compound, space group, system, measured, functional, remark, result
MoSn2, P6222, -, -, G0W0 from r2SCAN, -, lifetime of electrons at 2 eV by G0W0 8.4 fs; inelastic mean free path of electrons at 2 eV by G0W0 1.7 nm; inelastic mean free path of electrons at 5 eV by G0W0 0.8 nm; lifetime of holes at 2 eV by G0W0 6.5 fs; inelastic mean free path of holes at 2 eV by G0W0 1.4 nm
HfTi2P, Cmcm, -, -, "Ziman's formula (on r2SCAN's electron-phonon coupling, with PBEsol's spin-orbit correction)", -, "rise of the phonon-limited resistivity with temperature at 300 K in r2SCAN, with any correction for spin-orbit coupling 0.387 % per K"
GaGe2SbO8, Cmmm, temperature: 300, -, "Boltzmann equation in PET-MAD, on a structure that the potential relaxed and DFT didn't", -, share of the lattice thermal conductivity that is tunnelling between modes at 300 K by the Boltzmann equation in a learned potential 1.42 %; share of the heat-carrying phonons' scattering that is by four-phonon collisions at 300 K by the Boltzmann equation in a learned potential 3.6 %; free path beyond which half of the heat is carried at 300 K by the Boltzmann equation in a learned potential 57.3 nm; lattice thermal conductivity along a at 300 K by the Boltzmann equation in a learned potential 23.57 W/(m K); lattice thermal conductivity along b at 300 K by the Boltzmann equation in a learned potential 28.00 W/(m K); lattice thermal conductivity along c at 300 K by the Boltzmann equation in a learned potential 35.43 W/(m K)
SrAlF5, P21/c, -, "volume 12.76 Å³/atom (295 K, diffraction)", r2SCAN+rVV10, -, volume 12.4 Å³/atom
Ca3Ga2N4, C2/c, -, "density 4.211 g/cm³ (α, monoclinic, X-ray density)", r²SCAN, -, density 4.27 g/cm³; energy above competing phases -36 meV/atom; cohesive energy 4.39 eV/atom
ilmenite NaBiO3, R-3, -, -, r2SCAN+U, -, net magnetic moment 0.00 μB/atom
Fe3Ni13, Im-3m, (211) surface, -, r²SCAN, -, surface energy 2.58 J/m2
AgCrSnSe2S2, Imm2, (011) surface, -, r²SCAN, may be polar, surface energy 0.41 J/m2
Sc3MgCd4, P4/mmm, -, -, r²SCAN, -, formation energy -0.28 eV/atom
Al2SnO4F2, Pnma, -, -, HSE06, -, volume 11.2 Å³/atom
BiRe2O6, C2/c, (501) surface, -, r²SCAN, -, surface energy 1.32 J/m2
TiSnO4, Cmmm, -, -, r²SCAN, -, volume 11.3 Å³/atom
MgGa2SnN4, I-42m, -, -, r²SCAN, -, lattice thermal conductivity along a at 300 K by the Boltzmann equation in r2SCAN 65.85 W/(m K); lattice thermal conductivity along b at 300 K by the Boltzmann equation in r2SCAN 65.85 W/(m K); lattice thermal conductivity along c at 300 K by the Boltzmann equation in r2SCAN 67.98 W/(m K); free path beyond which half of the heat is carried at 300 K by the Boltzmann equation in r2SCAN 296.8 nm; mean lattice thermal conductivity with one isotope of each element at 300 K by the Boltzmann equation in r2SCAN 73.74 W/(m K); share of the heat-carrying phonons' scattering that is by four-phonon collisions at 300 K by the Boltzmann equation in r2SCAN 2.7 %
Pt2RhGe, Fmmm, -, -, "phonons alone in PBEsol, at 300 K", -, mean free path of electrons at 300 K 2.8 nm
scheelite-type lanthanum arsenate, -, -, -, r2SCAN+rVV10, -, bulk modulus 143 GPa
V5InC2, Immm, (015) surface, -, r²SCAN, -, work function 4.03 eV
Ge4SiS6, Cc, -, -, r2SCAN+rVV10, -, volume 23.7 Å³/atom
La5Sb4S, I4/m, -, -, r2SCAN+rVV10, -, density 6.12 g/cm³; energy above competing phases 22 meV/atom; cohesive energy 5.23 eV/atom; states at Fermi level 0.26 per eV per atom
Ca2In3Sn3, R-3m, -, -, "r2SCAN, harmonic", -, "lowest optical phonon at Γ (negative if imaginary) by r2SCAN 17 cm⁻¹; highest phonon at Γ without the LO shift by r2SCAN 189 cm⁻¹; lowest phonon among the waves that double the cell (negative if imaginary) by r2SCAN 38 cm⁻¹; most imaginary phonon (negative, or 0 if there is none) by r2SCAN 0 cm⁻¹; top of the phonon spectrum by r2SCAN 189 cm⁻¹; mean phonon frequency by r2SCAN 95 cm⁻¹"
HgGaSbTe, I212121, -, -, HSEsol, -, net magnetic moment 0.00 μB/atom
SrPtSn, Pnma, (201) surface, -, r2SCAN+rVV10, -, work function 3.32 eV
Sb2Te2S, R-3m, (0001) surface, -, r2SCAN+rVV10, -, ionization energy 5.01 eV
Zn2TlSb2, I4cm, element: Sb, -, r²SCAN, -, range of the isomer shifts of ¹²¹Sb's sites 0.00 mm/s; quadrupole coupling of ¹²¹Sb 3.68 mm/s
ordered MgTe0.5Se0.5, R3m, (11-20) surface, -, r2SCAN+rVV10, -, ionization energy 5.98 eV